Simulation summary

PBEsol predicts that polar Pca2₁ orthorhombic HfO2 ((111)-oriented film, +1% biaxial strain) (remark: not checked against measurements) has a unit-cell edge length a of 5.253 Å, a b of 5.038 Å and a c-axis lattice constant of 5.057 Å.
LDA predicts that wurtzite Ga0.75Sc0.25N with O on 6.25% of the anion sites and compensating vacancies on 2.08% of the cation sites (stress-free, one quasi-random Ga35Sc12N45O3 cell) (remark: not checked against measurements) has a unit-cell edge length a of 3.240 Å and a c-axis lattice constant of 5.146 Å.
In the lab, CaGe (Cmcm) shows a = 4.57, b = 10.832, c = 3.998 Å (single crystal, 200 K, single-crystal X-ray diffraction, on the paper's own axes). r²SCAN predicts that CaGe (calcium germanide) (Cmcm) (with b the longest axis and c the shortest) has a lattice parameter along the a axis of 4.558 Å, a lattice constant b of 10.786 Å and a c lattice constant of 4.006 Å.
LDA gives zinc blende Al0.75Sc0.25N with Mg on 2.08% of the cation sites and O on 2.08% of the anion sites (stress-free, one quasi-random Al35Sc12MgN47O cell) (remark: not checked against measurements) a unit-cell edge length a of 4.462 Å.
r²SCAN+rVV10 gives zinc blende GaN with Nd on 8.33% of the cation sites (stress-free, one quasi-random Ga44Nd4N48 cell) (remark: not checked against measurements) a unit-cell edge length a of 4.567 Å.
r²SCAN gives cubic zinc-blende ZnO with 25% of the cations substituted by Mg (fully relaxed, single Zn36Mg12O48 SQS) (remark: not checked against measurements) a unit-cell edge length a of 4.554 Å.
HSE06 predicts that Ga- and Ta-codoped o-ZrO2 (Pca2₁), Ga at 3.12% and Ta at 3.12% of the cation sublattice (fully relaxed, single Zr30GaTaO64 SQS) (remark: not checked against measurements) has a unit-cell edge length a of 5.272 Å, a b of 5.045 Å and a c-axis lattice constant of 5.073 Å.
HSE06 predicts that Sc- and Ta-codoped o-HfO2 (Pca2₁), Sc at 3.12% and Ta at 3.12% of the cation sublattice (fully relaxed, single Hf30ScTaO64 SQS) (remark: not checked against measurements) has a unit-cell edge length a of 5.241 Å, a b of 5.028 Å and a c-axis lattice constant of 5.057 Å.